{"formula": "tetragonal CuMnAs", "xc": "DFT-PBE", "volume [Å³ per atom]": 14.5}
{"formula": "Be2MgCaSe4", "sg": "I-4, tetragonal", "xc": "hybrid DFT (HSE06)", "volume [Å³ per atom]": 22.5}
{"formula": "MnLiSe2", "sg": "P-6m2, hexagonal", "xc": "DFT-PBE", "volume [Å³ per atom]": 21.7}
{"formula": "ZrBr", "sg": "R-3m, rhombohedral", "xc": "r2SCAN+rVV10", "volume [Å³ per atom]": 25.1, "observed": "volume 24.86 Å³/atom (diffraction)"}
{"formula": "FePb3As8O24", "sg": "P-31m, trigonal", "xc": "r2SCAN+U+rVV10", "volume [Å³ per atom]": 12.0}
{"formula": "vacancy-ordered double perovskite SnK2Cl6", "sg": "Fm-3m, cubic", "xc": "r2SCAN+rVV10", "volume [Å³ per atom]": 26.8, "observed": "volume 27.45 Å³/atom (diffraction)"}
{"formula": "VLiN2", "sg": "Pna21, orthorhombic", "xc": "DFT (r2SCAN)", "volume [Å³ per atom]": 11.2}
{"formula": "Y4Rh9Si5", "sg": "R-3m", "xc": "DFT (r2SCAN)", "volume [Å³ per atom]": 16.3}
{"formula": "SrZn2P2", "sg": "P-3m1", "xc": "DFT (r2SCAN)", "volume [Å³ per atom]": 20.5}
{"formula": "NbCoBa2O6", "sg": "Fm-3m, cubic", "xc": "DFT (r2SCAN)", "volume [Å³ per atom]": 12.6}
{"formula": "SiAs2", "sg": "P-42m, tetragonal", "xc": "r2SCAN+rVV10", "volume [Å³ per atom]": 21.9, "observed": "SiAs2 (Pa-3): volume 18.21 Å³/atom (diffraction)"}
{"formula": "Pd6LiB", "sg": "R-3, rhombohedral", "xc": "DFT (r2SCAN)", "volume [Å³ per atom]": 14.0}
{"formula": "CsI", "sg": "F-43m", "xc": "DFT-PBE", "volume [Å³ per atom]": 83.6, "observed": "CsI (Pm-3m): volume 47.62 Å³/atom (diffraction)"}
{"formula": "Ra3Pr4O9", "sg": "R3", "xc": "DFT (r2SCAN)", "volume [Å³ per atom]": 19.9}
{"formula": "UAcLaO6", "sg": "P3m1, trigonal", "xc": "DFT (r2SCAN)", "volume [Å³ per atom]": 15.0}
{"formula": "SrBaSbH", "sg": "Cmcm, orthorhombic", "xc": "hybrid DFT (HSE06)", "volume [Å³ per atom]": 32.0}
{"formula": "LaPd", "sg": "Pnma", "xc": "DFT (r2SCAN)", "volume [Å³ per atom]": 25.5}
{"formula": "AlPd2Mg", "sg": "Fm-3m, cubic", "xc": "DFT-PBE", "volume [Å³ per atom]": 15.2}
{"formula": "Zn3(SO4)2(TeO3)", "sg": "P1", "xc": "DFT (r2SCAN)", "volume [Å³ per atom]": 14.9}
{"formula": "CaGeB3", "sg": "P2/m", "xc": "DFT-PBE", "volume [Å³ per atom]": 13.6}
{"formula": "BaSrTe2", "sg": "P63/mmc", "xc": "DFT-PBE", "volume [Å³ per atom]": 40.8}
{"formula": "PI3", "sg": "R3m", "xc": "HSE06+D3", "volume [Å³ per atom]": 37.4}
{"formula": "PtBa2I2", "sg": "R-3m, rhombohedral", "xc": "r2SCAN+rVV10", "volume [Å³ per atom]": 42.0}
{"formula": "NbRuB", "sg": "Pmma", "xc": "DFT (r2SCAN)", "volume [Å³ per atom]": 12.2}
{"formula": "K4O4C", "sg": "C2/m, monoclinic", "xc": "DFT (r2SCAN)", "volume [Å³ per atom]": 18.6}
{"formula": "UYN3", "sg": "Pnma, orthorhombic", "xc": "DFT-PBE", "volume [Å³ per atom]": 14.2}
{"formula": "Na3ScO2N6", "sg": "R-3m, rhombohedral", "xc": "DFT (r2SCAN)", "volume [Å³ per atom]": 12.3}
{"formula": "NbKS2", "sg": "P63/mmc, hexagonal", "xc": "DFT-PBE", "volume [Å³ per atom]": 20.4, "observed": "volume 19.65 Å³/atom (diffraction)"}
{"formula": "LuB2C2", "sg": "Pbam, orthorhombic", "xc": "DFT (r2SCAN)", "volume [Å³ per atom]": 9.9, "observed": "LuB2C2 (P4/mbm): volume 9.76 Å³/atom (diffraction)"}
{"formula": "ScTa3N4", "sg": "P63/mmc", "xc": "DFT-PBE", "volume [Å³ per atom]": 10.9}
{"formula": "Al5Ni15Ce4", "sg": "Cmmm, orthorhombic", "xc": "DFT (r2SCAN)", "volume [Å³ per atom]": 14.3}
{"formula": "CaSn2Se3", "sg": "P-3m1", "xc": "r2SCAN+rVV10", "volume [Å³ per atom]": 26.9}